Within GGA-PBEsol, LuTaVZr (Pmm2, #25) is found to have a volume per atom of 19.5 Å³/atom.

Within r²SCAN, K₂ZrO₃ (potassium zirconate) (Pnma, #62) is found to have a volume per atom of 17.8 Å³/atom. As measured, it has a volume of 18.20 Å³/atom (diffraction).

ZrMoS4 (P-6m2) was studied in vdW-DF2, where its volume per atom equals 22.1 Å³/atom.

N₅NbTi₂Zr₂ (Immm, #71) (under 8 GPa) was studied in GGA-PBEsol, where its volume per atom equals 10.3 Å³/atom.

Within r²SCAN, SnGe2SiO8 (Pmmm) is found to have a volume per atom of 9.7 Å³/atom.

Ruddlesden-Popper MnO₄Sr₂ (+0.8% isotropic strain within the (001) plane) was studied in CHGNet 0.3.0 (machine-learned potential), where its volume per atom equals 13.6 Å³/atom. Experiment gives unstrained MnO4Sr2 (I4/mmm) a volume of 12.80 Å³/atom (diffraction).

Within r²SCAN, Tl2LiSbI6 (Fm-3m) is found to have a volume per atom of 40.8 Å³/atom.

O₆RuSr₂Ti (P4/mmm, #123) (-2.25% isotropic strain within the (001) plane) was studied in SevenNet-0 (machine-learned potential), where its volume per atom equals 12.1 Å³/atom.

PbBrI (R3m) (+1.2% biaxial strain in the (0001) plane) was studied in optB88-vdW, where its volume per atom equals 40.8 Å³/atom.

MgO₂Sn (P2₁/m, #11) (+0.5% [010] uniaxial strain) was studied in GGA-PBEsol, where its volume per atom equals 15.9 Å³/atom.

BaSrTi2O6 (Amm2) was studied in rigid-ion Morse (force field) (remark: doubtful), where its volume per atom equals 12.4 Å³/atom.

Within GGA-PBEsol, Ta₂B (ditantalum boride) (I4/mcm, #140) is found to have a volume per atom of 13.4 Å³/atom. When it is measured, the volume is 13.56 Å³/atom (diffraction).

rock-salt ZnO (Fm-3m) was studied in GGA-PBE, where its volume per atom equals 10.1 Å³/atom. Experimentally, ZnO (P63mc) has a volume of 11.90 Å³/atom (298 K, diffraction).

Within PET-OMat-S (machine-learned potential), IrPt₃Si₄ (Pm, #6) is found to have a volume per atom of 15.1 Å³/atom.

Ag₂CuSn (Pmm2, #25) was studied in MACE-MPA-0 (machine-learned potential), where its volume per atom equals 17.9 Å³/atom.

ScInGa2O6 (R3) was studied in GGA-PBEsol, where its volume per atom equals 10.8 Å³/atom.

Within PET-OMat-S (machine-learned potential), Ta (Fm-3m) is found to have a volume per atom of 18.9 Å³/atom. In the lab, Ta (P-421m) shows a volume of 18.44 Å³/atom (295 K, diffraction).

Within GFN1-xTB (tight binding), rock-salt TiC (Fm-3m) (+1% biaxial strain in the (111) plane) is found to have a volume per atom of 9.9 Å³/atom. When unstrained TiC (Fm-3m) is measured, the volume is 10.13 Å³/atom (diffraction).

Within r²SCAN, MgSSeZn (P3m1, #156) (under 6 GPa) is found to have a volume per atom of 20.9 Å³/atom.

Within PET-OMAD-S (machine-learned potential), Ga₅In₂N₂Sb₅ (Cm, #8) (remark: doubtful: it relaxed to a cell whose proportions differ from the given one's by over 8%) is found to have a volume per atom of 21.5 Å³/atom.

C₂MnV (Amm2, #38) was studied in GGA-PBEsol, where its volume per atom equals 7.9 Å³/atom.

Within RPBE, Al₂InSb₃ (P3m1, #156) is found to have a volume per atom of 32.9 Å³/atom.

Within PET-OMAD-S (machine-learned potential), FeB-type titanium monosilicide (-1.2% isotropic strain within the (100) plane) is found to have a volume per atom of 14.3 Å³/atom.

GeO₂Sn (P4/nmm, #129) was studied in DFT-LDA, where its volume per atom equals 14.9 Å³/atom.